Q: What does PET-OMAD-S (machine-learned potential) give for rock-salt calcium monoselenide (under 2 GPa)?
A: The average volume per atom is 24.3 A^3/atom.

Task: estimate the DFT (LDA) result for half-Heusler lithium zinc arsenide (F-43m).
Answer: average volume per atom 16.3 A^3/atom

Q: What does DFT (r2SCAN) give for tantalum monocarbide (TaC) (P-62m)?
A: The average volume per atom is 12.1 A^3/atom.
When TaC (Fm-3m) is measured, the volume is 11.04 Å³/atom (diffraction).

Task: estimate the PBE+D3(BJ) result for barium monosilicide (BaSi) (Cmcm).
Answer: average volume per atom 30.3 A^3/atom
In the lab, it shows a volume of 30.97 Å³/atom (diffraction).